Computed values

| Crystal | Space group | Case | Method | Result | measured |
|---|---|---|---|---|---|
| ZnSc | Fd-3m | - | PET-MAD-S 1.6 (machine-learned potential) | volume 17.9 Å³/atom | ZnSc (Pm-3m): volume 18.80 Å³/atom (diffraction) |
| ZnCa2N2 | I4/mmm | - | PBEsol | shear modulus (Hill average) 47.84 GPa; Young's modulus (Hill average) 121.4 GPa; elastic constant C11 159.6 GPa; elastic constant C12 35.33 GPa; elastic constant C13 43.93 GPa; elastic constant C33 238.4 GPa | - |
| GaInZnSe4 | I-4 | - | mBJ | calculated band gap 2.19 eV | - |
| TlY | Pm-3m | on the lattice of MgTl | PBEsol | density of states within about 0.2 eV of the Fermi level 0.566 states/eV per atom; mean Fermi velocity 3.168 10⁵ m/s | - |
| AlBNAs | R3m | -3% uniaxial strain along [0001], other dimensions held | HSE06 | calculated band gap 1.14 eV | - |
| TaNbC2 | P4/mmm | 1 + 1 superlattice | PBEsol | density 11.27 g/cm³; mean distance to the nearest neighbour 2.222 Å; lattice constant a 3.143 Å; lattice constant c 4.444 Å; mean distance from Ta to its 6 nearest neighbours 2.222 Å; mean distance from Nb to its 6 nearest neighbours 2.222 Å | - |
| breithauptite (NiSb) | P6_3/mmc | - | PBEsol | density of states within about 0.2 eV of the Fermi level 0.509 states/eV per atom; mean Fermi velocity 6.133 10⁵ m/s; Drude plasma energy (mean over directions) 6.424 eV; Drude plasma energy (in the basal plane) 6.612 eV; Drude plasma energy (along c) 6.029 eV; resistivity times mean free path, ρλ (mean over directions) 9.549 10⁻¹⁶ Ω m² | - |
| SiO2 | Cc | at 9 GPa | r2SCAN | volume 11.9 Å³/atom | SiO2 (Cc) at ambient pressure: volume 14.74 Å³/atom (diffraction) |